Formula & Symmetry & Case & Functional & Remark & Result & expt. \\
\hline
cubic perovskite SrCoO3 & Pm-3m & -2.4% biaxial strain in the (001) plane, other dimensions held & DFT (PBE) & - & nearest-neighbor distance averaged over all atoms 2.034 Å; minimum first-shell distance around Sr 2.644 Å; first-shell Sr bond distance (max.) 2.677 Å & - \\
wurtzite GaN & P63mc & at 10 GPa & DFT (PBE) & - & ΔV/V$_{0}$ -5.090 % & - \\
beta-GaTe & - & - & r2SCAN+rVV10 & - & ΔE relative to P$\bar{6}$m2 0.05 meV atom⁻¹ & - \\
orthorhombic Be$_{3}$ZnO$_{4}$ & Amm2 & - & r2SCAN meta-GGA & - & m$_{h}$* (harmonic average over directions) 1.380 m_0 & - \\
monoclinic In$_{5}$GaAl$_{2}$N$_{8}$ & Cm & -1.2% biaxial strain in the (001) plane & CHGNet 0.3.0 (machine-learned potential) & - & strain energy 2.204 meV atom⁻¹; direction-averaged in-plane stress σ$_{ip}$ (positive for tension) -2.089 GPa & - \\
tetragonal Hf$_{2}$SeSF$_{4}$ & P4/mmm & - & rev-vdW-DF2 & - & V/N 20.9 Å3/atom & - \\
rhombohedral Hf$_{6}$AlC$_{7}$ & R$\bar{3}$m & - & DFT (PBE) & - & enthalpy of formation -0.76 eV/atom & - \\
stannite-type Cu$_{2}$ZnGeTe$_{4}$ & - & +1% biaxial strain in the (100) plane & PBE+D3(BJ) & - & strain energy 1.086 meV atom⁻¹; direction-averaged in-plane stress σ$_{ip}$ (positive for tension) 0.625 GPa & - \\
monoclinic Mg$_{2}$Cd$_{3}$STe$_{4}$ & Cm & -0.8% uniaxial strain along [010] & DFT-LDA & - & effective mass of electrons 0.10 m_0 & - \\
hexagonal TaNbC$_{2}$ & P$\bar{6}$m2 & - & PET-OMat-S (machine-learned potential) & - & second-order elastic constant C$_{44}$ 55.95 GPa & - \\
monoclinic Sc$_{3}$In$_{2}$Al$_{3}$N$_{8}$ & Cm & - & PET-OMat-S (machine-learned potential) & - & enthalpy of formation -1.01 eV/atom & - \\
trigonal Zr$_{2}$SSe$_{3}$ & P3m1 & on the lattice of Sn2SSe3 & B3LYP & - & calculated bandgap energy 1.48 eV & - \\
orthorhombic IrAuAg$_{2}$ & Pmm2 & - & DFT (PBEsol) & - & enthalpy of formation 0.29 eV/atom & - \\
monoclinic LiBiV$_{2}$O$_{7}$ & C2 & - & DFT (PBEsol) & - & V/N 13.8 Å3/atom & - \\
monoclinic Sn$_{2}$GeSiO$_{8}$ & Pm & - & rigid-ion Morse (force field) & - & V/N 10.4 Å3/atom & - \\
orthorhombic WAl$_{2}$B$_{2}$ & Imm2 & - & MACE-MPA-0 (machine-learned potential) & - & V/N 12.4 Å3/atom & - \\
trigonal InBNSb & P3m1 & - & SevenNet-0 (machine-learned potential) & doubtful: it relaxed to a cell whose proportions differ from the given one's by over 8% & V/N 17.8 Å3/atom & - \\
BaS & P63/mmc & - & r2SCAN meta-GGA & - & minimum optical phonon frequency ω$_{min}$ at the Γ point (imaginary modes negative) 50.49 cm-1 & - \\
HfTiNbN3 & P3m1 & - & PET-MAD-S 1.6 (machine-learned potential) & without LO-TO splitting & highest phonon wavenumber at q = 0 (without LO–TO splitting) 551 cm-1 & - \\
NiAs-type MoN & P63/mmc & +1.5% biaxial strain in the (0001) plane, other dimensions held & DFT (PBE) & - & density of electronic states g(E) within roughly 0.2 eV on either side of the Fermi level 0.501 states/eV per atom; mean carrier speed at the Fermi energy 6.628 10⁵ m/s; strain energy 10.08 meV atom⁻¹; direction-averaged in-plane stress σ$_{ip}$ (positive for tension) 10.80 GPa & - \\
Bi$_{2}$Sb$_{4}$Te$_{9}$ & - & two-dimensional structure, +2% biaxial strain in its plane & DFT (PBE) & - & electron affinity χ 4.70 eV & - \\
HfZrS$_{2}$Se$_{2}$ & - & two-dimensional structure, +1% biaxial strain in its plane & optB86b-vdW & - & strain energy 2.011 meV atom⁻¹; mean in-plane stress (σ$_{xx}$ + σ$_{yy}$)/2 (negative in compression) 0.858 N/m & - \\
MoRh & R-3m & - & DFT (PBEsol) & without LO-TO splitting & highest phonon wavenumber at q = 0 (without LO–TO splitting) 185 cm-1 & - \\
rhombohedral Al$_{2}$NP & R3m & - & AM05 & - & V/N 14.9 Å3/atom & - \\
wurtzite CdS & P63mc & - & BLYP & - & bulk modulus 46 GPa & bulk modulus 59 GPa (hexagonal, polycrystal, 293 K) \\
orthorhombic Hf$_{2}$ZrTiO$_{8}$ & Pmm2 & +3% uniaxial strain along [100], other dimensions held & DFT (PBE) & - & calculated minimum direct energy gap 2.311 eV & - \\
monoclinic HfSnS$_{2}$Se$_{2}$ & Pm & - & PBE+D3(BJ) & - & V/N 23.9 Å3/atom & - \\
rhombohedral PtTe & R$\bar{3}$m & - & PBE+D3(BJ) & - & V/N 22.3 Å3/atom & volume 22.65 Å³/atom (diffraction) \\
monoclinic AgCuAl$_{2}$ & P2/m & -2.4% biaxial strain in the (001) plane & PET-OMAD-S (machine-learned potential) & - & strain energy 10.74 meV atom⁻¹; direction-averaged in-plane stress σ$_{ip}$ (positive for tension) -5.417 GPa & - \\
trigonal VSeTe & P$\bar{3}$m1 & - & rev-vdW-DF2 & - & enthalpy of formation -0.50 eV/atom & - \\
trigonal Sn$_{3}$STe$_{2}$ & P$\bar{3}$m1 & - & SevenNet-l3i5 (machine-learned potential) & - & G$_{H}$ 21.60 GPa; Hill-averaged Young's modulus 55.72 GPa; second-order elastic constant C$_{11}$ 71.30 GPa; second-order elastic constant C$_{12}$ 26.64 GPa; second-order elastic constant C$_{13}$ 35.10 GPa; second-order elastic constant C$_{33}$ 60.82 GPa & - \\
TiSn3O8 & Immm & - & DFT (PBE) & - & V/N 12.1 Å3/atom & - \\